Simulation summary

Q: What does DFT (PBEsol) give for ilmenite-type O3SnZn (space group R-3) (+3.6% uniaxial strain along [0001], other dimensions held)?
A: The lowest optical phonon at the zone centre (negative if imaginary) is 96.83 cm⁻¹.

Q: What does rVV10 give for 2H-MoTe2 (space group P63/mmc)?
A: The lowest optical phonon at the zone centre (negative if imaginary) is 22.86 cm⁻¹, the mean lattice thermal conductivity at 300 K is 13.94 W/(m K), the lattice thermal conductivity across the c axis at 300 K is 19.76 W/(m K) and the mean lattice thermal conductivity at 300 K with a single isotope of each element is 14.81 W/(m K).
Measurements on it find a thermal conductivity of 19 W/(m K) (single crystal, in the basal plane, 300 K, beam-offset TDTR).

Q: What does PET-OMat-S+D3(BJ) (machine-learned potential) give for ScTaO4 (space group C2/c) (-3.6% biaxial strain in the (001) plane)?
A: The energy relative to the unstrained cell is 23.82 meV/atom and the mean in-plane stress, positive in tension is -10.02 GPa.

Task: estimate the DFT-LDA result for Al4CuRh3 (space group P4/mmm).
Answer: density of states within about 0.2 eV of the Fermi level 0.230 states/eV per atom

Task: estimate the HSE06+D3 result for InAlCl6 (space group C2).
Answer: lattice constant a 6.225 Å, lattice constant b 10.78 Å, lattice constant c 6.386 Å, density 2.901 g/cm³, mean distance to the nearest neighbour 2.353 Å and β of the conventional cell 108.7 °

Q: What does DFT (PBEsol) give for MgSe2Sr (space group R3m) (remark: without LO-TO splitting)?
A: The highest zone-center phonon frequency is 272 cm⁻¹.

Task: estimate the HSE06 hybrid DFT result for PdSb2 (space group Pnnm).
Answer: volume 23.5 Å³ per atom
Experiment gives PdSb2 (Pa-3) a volume of 22.45 Å³/atom (diffraction).

Q: What does optPBE-vdW give for IrSe4Sn (space group P-1)?
A: The density of states within about 0.4 eV of the Fermi level is 0.671 states/eV per atom.